Calculated properties

We ran r²SCAN+rVV10 with PBEsol's Born charges and ε∞ on anatase TiO2 with 1 In for Ti and 1 Sb for Ti in 8 formula units (lowest arrangement found, stress-free, space group P1, the ideal anatase cell's axes a ≤ b, single domain at 0 K and fixed strain) (remark: this method missed its lab check; the cell is polar, so this may be a frozen ferroelectric's response) and found that its smallest eigenvalue of the static dielectric tensor is 21.2, its second-largest eigenvalue of the total (electronic + ionic) dielectric tensor is 56.8 and its largest principal zero-frequency dielectric constant is 67.0. When the reaction SiH4(g) + H* → SiH3* + H2(g) (exchange with a surface group; the molecule's Si atom gives one of its own H atoms to the leaving group, and takes the surface's) at a surface Si atom on H-terminated Si(001)-(2×1) under −1.5% in-plane strain (2.29 nm² cell) is calculated with r²SCAN+rVV10 (remark: not checked against measurements), the E_ads before reaction (negative = bound) is -0.18 eV, the energy of the separated products relative to the separated reactants is -0.16 eV, the reaction energy excluding product desorption (separated reactants to adsorbed products) is -0.19 eV and the energy of desorption of the gaseous product is 0.03 eV. We ran r²SCAN on Si at the Cu(111)/TaN(0001) coincidence interface with N-terminated WC-type TaN (one solute atom per 0.66 nm², matched at 4:3 surface cells, rotated by 30°, TaN strained by -0.6% and -0.6%) (remark: not checked against measurements; an idealized interface, with no sites tried inside the TaN; the fracture surfaces are metastable) and found that its solute segregation energy to the free Cu fracture surface relative to a substitutional site in bulk Cu (negative if bound) is -0.44 eV. We ran PBEsol (partly with r²SCAN force constants) + T-matrix and Boltzmann transport on substitutional oxygen on the phosphorus site (O(P)) in cubic InP [No. 216] (charge +1, no free-carrier scattering, 1e20 defects/cm³) (remark: the same calculation in r2SCAN missed its lab check on dopants that give free carriers; the change in the bonds probably reaches beyond the atoms calculated) and found that its mean rate of pure mass-difference scattering of phonons by defects at 0.5 THz is 0.00099 ns⁻¹, its mean rate of pure mass-difference scattering of phonons by defects at 1 THz is 0.021 ns⁻¹, its mean rate of pure mass-difference scattering of phonons by defects at 1.5 THz is 0.21 ns⁻¹, its mean rate of pure mass-difference scattering of phonons by defects at 2 THz is 0.84 ns⁻¹ and its mean rate of pure mass-difference scattering of phonons by defects at 3 THz is 0.11 ns⁻¹. When ZnTe (F-43m) is measured, the thermal conductivity is 18 W/(m K) (300 K). When zinc-blende ZnTe is calculated with PBEsol (partly with r²SCAN force constants) + Boltzmann transport (3- and 4-phonon and isotope scattering) (remark: well above measurements, though those samples conduct poorly), the κph at T = 200 K is 36.4 W/m·K, the κph at T = 300 K is 21.6 W/m·K, the κph at T = 400 K is 14.7 W/m·K and the κph at T = 600 K is 8.42 W/m·K. When the migration of a lattice Al atom into a neighboring V_Al site in intermetallic Al3Ta [No. 139] (2.86 Å jump with fractional vector 0, -0.5, 0.25, from the 2b Al site to the 4d Al site, D022 structure) is calculated with GGA-PBEsol (remark: not checked against measurements), the energy barrier Eb is 0.80 eV and the saddle-point energy relative to the final state of the forward jump is 1.26 eV. When an In atom (neighbours O at 2.04, 2.10, 2.17, 2.25, 2.25 and 2.34 Å; nearest metal Zn at 2.98 Å; 3.95 Å from the defect) at an O vacancy holding two H (charge +1; as two H on metals; the missing O was bonded to 4 In and 1 Zn; nearest metals Zn at 1.9 Å, In at 2.4 Å, In at 2.6 Å, In at 2.8 Å and In at 2.8 Å) in In-Zn-O in the amorphous phase (In:Zn at. ratio 5:1) is calculated with LAK on r²SCAN geometries (remark: a learned potential made the glass; the structure isn't a minimum in HSE06; this form is never the stable one in HSE06), the integrated s spin density within the atom's PAW sphere is -0.001 electrons, the p-projected spin density integrated over the atomic PAW sphere is -0.001 electrons and the d spin density integrated over the atom's PAW sphere is 0.000 electrons. When gaseous [(ZnCl2)2]⁻ (doublet, rearranged, anion of: zinc dichloride dimer) is calculated with ωB97X-D3(BJ), the lowest Zn Hirshfeld atomic charge is 0.10 e, the most positive Zn net atomic charge by Hirshfeld partitioning is 0.35 e, the lowest Cl Hirshfeld atomic charge is -0.43 e, the most positive Cl net atomic charge by Hirshfeld partitioning is -0.34 e, the lowest Hirshfeld spin population on a single Zn atom is 0.01 and the highest Zn Hirshfeld spin population is 0.82. We ran r²SCAN on an O atom (bonded to 3 In and 1 Ga; 3.59 Å from the defect) at an O vacancy (charge +2; the missing O was bonded to 1 In and 2 Ga; nearest metals Ga at 2.3 Å, Ga at 2.4 Å, In at 2.4 Å, Ga at 3.1 Å and Ga at 3.1 Å) in In-Ga-O in the amorphous phase (In:Ga at. ratio 2:1) (remark: not checked against measurements; a learned potential made the glass; the structure isn't a minimum in HSE06; includes a lasting rearrangement of the glass; without the cell's charged background, about 0.2 eV higher per unit of positive charge; with the core hole its sign may differ) and found that its O 1s binding energy shift in the initial-state approximation, relative to the O mean in the pristine film is 0.58 eV and its initial-state O 1s core-level binding energy shift relative to the same atom in the defect-free structure is 0.00 eV. When the reaction C4H10O3P* + H2 → BuPO3H2 + H* at a full inhibitor layer of butylphosphonic acid (bound by BuPO3H2 + OH* → PC4H10O3* + H2O; 4.5 per nm²) on monoclinic ZrO2(-111), hydroxylated (4.5 bridging OH per nm²) (1.33 nm² cell) is calculated with r²SCAN+rVV10 (remark: this method missed its lab check on layers' densities and losses; an unconfirmed saddle; the reference surface relaxed to a lower form; the saddle may be that of another motion), the activation barrier relative to the adsorbed state is 2.80 eV and the apparent activation energy relative to the separated reactants is 2.74 eV. We ran ωB97M-V/SMD//B3LYP-D4 with no outer waters on H3PO2 in water (singlet, protonated at O; ligand, in any protonation state: hypophosphite) and found that its IAO partial charge of the most negatively charged donor atom is -1.08 e and its intrinsic atomic orbital (IAO) charge of the most positive hydrogen is 0.438 e. We ran r²SCAN on an H atom (neighbours Ga at 1.68 Å (which has 3 O), Ga at 1.89 Å (4 O); nearest O at 2.67 and 2.71 Å) at an O vacancy holding one H (charge -1; as H on metal; the missing O was bonded to 1 In and 2 Ga; nearest metals Ga at 1.8 Å, Ga at 2.0 Å, Ga at 2.8 Å, In at 3.0 Å and Zn at 3.3 Å) in amorphous In-Ga-Zn oxide (In:Ga:Zn = 1:3:2) (remark: such values missed their lab check, which had only other elements; a learned potential made the glass; metals trap two of the electrons, and in HSE06 such forms are almost never as stable as charge +1; includes a lasting rearrangement of the glass) and found that its electric quadrupole coupling constant C_Q of the ²H nucleus is 0.070 MHz and its EFG tensor asymmetry is 0.18. When gaseous Hf(NH3)⁺ (doublet, cation of: amminehafnium) is calculated with r²SCAN-D4//ωB97X-D3(BJ), the electronic energy of the quartet relative to the doublet is 0.19 eV. We ran r²SCAN on interstitial In in amorphous Si4O5N2 (Fermi level at mid-gap) (remark: not checked against measurements; a learned potential made the glass) and found that its most stable charge state is 1 e. When rutile TiO2 with 1 Sn for Ti in 8 formula units ((001) film at +2% biaxial strain, space group P-1, the ideal rutile cell's axes a ≤ b) is calculated with LDA (remark: the same calculation in r2SCAN+rVV10 missed its lab check; functionals disagree on whether it's polar; r2SCAN+rVV10 missed a lab check of how strain shifts anatase's soft mode; undoped rutile TiO2 comes out much too soft), the soft-mode frequency along the a axis is 21 cm⁻¹, the wavenumber of the soft transverse optical phonon polarised along b is 21 cm⁻¹, the soft TO mode frequency for E ∥ c is 21 cm⁻¹, the soft-mode share of the a-axis lattice permittivity is 0.74, the fraction of the b-axis ionic permittivity due to the soft mode is 0.83 and the fraction of the c-axis ionic permittivity due to the soft mode is 0.20. When F-43m SiGe containing 7.3×10²⁰ cm⁻³ of P_Si defects (3.12% of Si sites) (ordered alloy, periodic array of neutral dopants, at the undoped r2SCAN lattice, no spin-orbit coupling) is calculated with TASK on r²SCAN geometries (remark: the same calculation in HSE06 missed its lab check), the Fermi level relative to the valence band maximum is 1.298 eV, the electron Drude effective mass is 0.380 m0 and the unscreened plasma energy ħω_p is 1.63 eV. We ran r²SCAN+rVV10 on the band of the torsion of OH bonded to Hf (mixed with the Hf-O stretch of OH bonded to Hf; one mode per cell) at the reacting site before the step O-H* + SiMe2(NMe2)2 → O-SiMe2(NMe2)* + HNMe2 on hydroxylated monoclinic HfO2(-111) with terminal and bridging OH densities of 2.3 and 2.3 nm⁻² respectively (1.3 nm² cell) and found that its share of the assigned vibration in the band is 64 %. We ran ωB97M-V/SMD//B3LYP-D4 with no outer waters on the aqueous half-reaction [RuF3(OH)(H2O)2] + H⁺ + e⁻ ⇌ [RuF3(H2O)3] (remark: this method missed its lab check; the method's mean absolute error on like measurements is 0.49 V) and found that its standard electrode potential relative to the standard hydrogen electrode (SHE) is 0.95 V. We ran LAK on r²SCAN geometries on an In atom (bonded to 5 O; 3.79 Å from the defect) at an O vacancy holding two H (charge 0; as two H on metals; the missing O was bonded to 2 In, 1 Ga and 1 Zn; nearest metals Zn at 2.0 Å, Ga at 2.4 Å, In at 2.5 Å, In at 2.5 Å and Ga at 3.3 Å) in low-density non-crystalline InGaZnO4 (mass density 4.75 g/cm³) (remark: such values missed their lab check, which had only other elements; a learned potential made the glass) and found that its ¹¹⁵In NQCC (C_Q) is 333 MHz. When the reaction Mo((CH3)3CN)* → Mo(CH3C(CH2)(CH3)N)* + H* on Mo/Si-terminated tetragonal MoSi2(110) is calculated with harmonic transition-state theory on r²SCAN+rVV10//rev-vdW-DF2 (remark: the same calculation in rev-vdW-DF2 missed its lab check on barriers; the barrier may be too low, as DFT didn't follow the whole path), the log10 of the forward rate constant in s⁻¹ at 200 °C is -1.4, the log10 of the forward rate constant in s⁻¹ at 300 °C is 1.0, the log10 of the forward rate constant in s⁻¹ at 400 °C is 2.7 and the log10 of the backward rate constant in site⁻¹ s⁻¹ at 300 °C and unit coverages is 3.0. When the band of the Si-O stretch of OH bonded to Si (mixed with the motion of the slab's own bonds; one mode per cell) at the reacting site before the step O-H* + SiMe3(OEt) → O-SiMe3* + EtOH on OH-terminated amorphous SiO2 (4.1 OH nm⁻²) (1.5 nm² cell) is calculated with r²SCAN+rVV10 (remark: not checked against measurements; one small patch, and a learned potential made the glass; less sure, as it couples to atoms that were held), the per-cell infrared absorption intensity for light polarized normal to the surface is 9.3 km/mol. When O(i) diffusion in α-Ta (path: the lowest for long-range travel) is calculated with r²SCAN (remark: the same calculation in PBEsol missed its lab check), the migration volume (positive if pressure raises the barrier) is 3.1 Å³, the biaxial strain sensitivity of the activation energy for migration, (110) plane, tension positive, signed minimum over orientations is -47 meV/%, the biaxial strain sensitivity of the activation energy for migration, (110) plane, tension positive, signed maximum over orientations is -19 meV/%, the min. dE_m/dε over orientations (uniaxial stress ∥ [100], tensile ε > 0) is -23 meV/% and the maximum strain derivative of the migration barrier over orientations, uniaxial stress along [100] (tensile strain positive) is 15 meV/%. When an arsenic interstitial (As(i)) in copper oxide (Cu2O) [No. 224] is calculated with r²SCAN (remark: this charge state isn't settled), the dNN(As–O) at q = +1 is 1.91 Å, the dNN(As–Cu) at q = 0 is 2.30 Å and the dNN(As–Cu) at q = -1 is 2.28 Å. We ran HSE on a lithium–hydrogen defect pair (Li(Al)–H(i)) in 2H-AlN (in its lowest form at each charge) (remark: the spin is unsure; not checked against measurements) and found that its ε(+1/0) − E_VBM at ΔV/V = -1.5% (hydrostatic) is 0.502 eV, its ε(+1/0) − E_VBM at ΔV/V = +1.5% (hydrostatic) is 0.532 eV, its thermodynamic transition level ε(+1/0) relative to the valence band maximum under -2% biaxial strain in the (001) plane is 0.675 eV, its thermodynamic transition level ε(+1/0) relative to the valence band maximum under +2% biaxial strain in the (001) plane is 0.370 eV, its (+1/0) charge transition level above the VBM at -1% strain under uniaxial stress along [100], most favorable defect orientation is 0.540 eV and its (+1/0) charge transition level above the VBM at +1% strain under uniaxial stress along [100], most favorable defect orientation is 0.473 eV. We ran ωB97M-V/SMD//B3LYP-D4 with no outer waters on Zn(C2H3N3)(H2O)5²⁺ (aq) (octahedral, singlet, ligand bound by 1 ring N, protonated at ring N; ligand, in any protonation state: 1,2,3-triazole) and found that its partial charge on Zn from IAO population analysis is 1.56 e, its intrinsic atomic orbital charge on the 1,2,3-triazole ligand is 0.12 e, its IAO charge per coordinated H2O (avg.) is 0.06 e and its intrinsic atomic orbital (IAO) charge of the most positive hydrogen is 0.435 e. We ran HSE06 on r²SCAN geometries on an In atom (bonded to 6 O; 3.63 Å from the defect) at an O vacancy holding one H (charge +1; as H on metal; the missing O was bonded to 2 In and 2 Ga; nearest metals Ga at 2.0 Å, In at 2.1 Å, Ga at 2.3 Å, In at 2.7 Å and Ga at 3.3 Å) in In-Ga-O in the amorphous phase (In:Ga at. ratio 3:1) (remark: such values missed their lab check, which had only other elements; a learned potential made the glass) and found that its ¹¹⁵In NQCC (C_Q) is -102 MHz. When AlMe2(OiPr) adsorbed on TiN(111), with a full layer of O in the places of the next N, and H on one O in three (coverage 1.08 per nm², intact) is calculated with r²SCAN+rVV10 (remark: not checked against measurements; an idealized termination; counts from the monomer, though the vapour can be largely dimers; at best metastable, as a reacted form is lower in r2SCAN+rVV10), the ΔE_ads (negative means binding) is -0.71 eV. When gaseous MgCl(NHtBu)⁻ (doublet, anion of: (tert-butylamido)chloromagnesium) is calculated with ωB97X-D3(BJ), the Mg–Cl distance is 2.316 Å, the Mg–N distance is 1.957 Å and the Cl–Mg–N interatomic angle is 123 deg. We ran RPBE on tantalum at the Σ5 (310)[001] symmetric tilt grain boundary in bcc molybdenum (one solute atom per 0.78 nm²) (remark: only its sign in r2SCAN was checked against measurements) and found that its Rice-Wang embrittlement energy per solute atom, signed negative for embrittlers and positive for cohesion enhancers, solute at its lowest-energy site on either fracture surface is -0.01 eV. When the reaction Al(N(CH3)2)2* + ScBr3* → Al(N(CH3)2)2Br* + ScBr2* on Al/Sc-terminated Al3Sc(111) is calculated with rev-vdW-DF2 (remark: this method missed its lab check; the top lies below the separated reactants or products), the ETS − EIS, with the reactants adsorbed separately as the initial state is 0.45 eV. When the reaction MoCl5 → MoCl4* + Cl* at a full inhibitor layer of iodoethane (bound by EtI + H* → C2H5* + HI; 4.5 per nm²), less one molecule per cell, on a-Al2O3 with a surface OH coverage of 7.2 per nm² (1.11 nm² cell, gas at 10 Pa) is calculated with transition-state theory on HSE06-D3(BJ)//r²SCAN+rVV10 (remark: not checked against measurements; a higher saddle may lie on the way; an unconfirmed saddle; one patch of a glass that a learned potential made; the slab has a lower form; with estimated vibrations), the kB T² d ln k/dT for the reaction from the adsorbed state at 400 °C is 0.40 eV, the log10 of the forward rate constant from the adsorbed state (s⁻¹) at 400 °C is 9.1 and the log10 of the forward rate per site in s⁻¹ at 400 °C, ignoring the reverse reaction is 1.8. We ran LAK on r²SCAN geometries on an H atom (neighbours Ga at 1.55 Å (which has 4 O); nearest O at 2.52 and 2.56 Å) at an O vacancy holding one H (charge 0; as H on metal; the missing O was bonded to 3 Ga; nearest metals Ga at 1.2 Å, Ga at 1.8 Å, Ga at 2.5 Å, Ga at 3.1 Å and Ga at 3.2 Å) in amorphous form of Ga2O3 (remark: a learned potential made the glass; this form is never the stable one in HSE06) and found that its integrated s spin density within the atom's PAW sphere is 0.004 electrons.